DFT results

Crystal & Symmetry & Functional & Mean atomic volume [Å³ per atom] & measured \\
\hline
LiSr2TaN3F & Pbca & r²SCAN & 15.0 & - \\
LiMoO$_{2}$ & Cmc2$_{1}$, orthorhombic & r²SCAN+U & 11.1 & - \\
GeTe$_{3}$O$_{8}$ & Ia$\bar{3}$, cubic & HSE & 13.8 & - \\
Zr$_{3}$NbMoMnGe$_{3}$ & Imm2, orthorhombic & r²SCAN & 17.9 & - \\
Ti4Cd3ZnB7 & P-3m1 & r²SCAN & 11.9 & - \\
Lu$_{2}$OsAl$_{3}$ & R$\bar{3}$m, rhombohedral & r²SCAN & 18.1 & - \\
Pb$_{8}$Zr$_{6}$TaMoO$_{24}$ & R3, rhombohedral & r²SCAN & 14.2 & - \\
YCuS2 & C2/m & r²SCAN+rVV10 & 20.0 & YCuS2 (Pnma): volume = 21.06 Å³/atom (diffraction) \\
La$_{17}$ScZn$_{18}$Si$_{18}$ & P$\bar{6}$2m, hexagonal & GGA-PBEsol & 21.5 & - \\
MgTi$_{4}$C$_{2}$N$_{3}$ & R$\bar{3}$m, rhombohedral & r²SCAN & 9.9 & - \\
CaMg2 & P63/mmc & r²SCAN & 28.3 & volume = 28.74 Å³/atom (293 K, diffraction) \\
Nb5Ge3 & P63/mcm & r²SCAN & 16.9 & - \\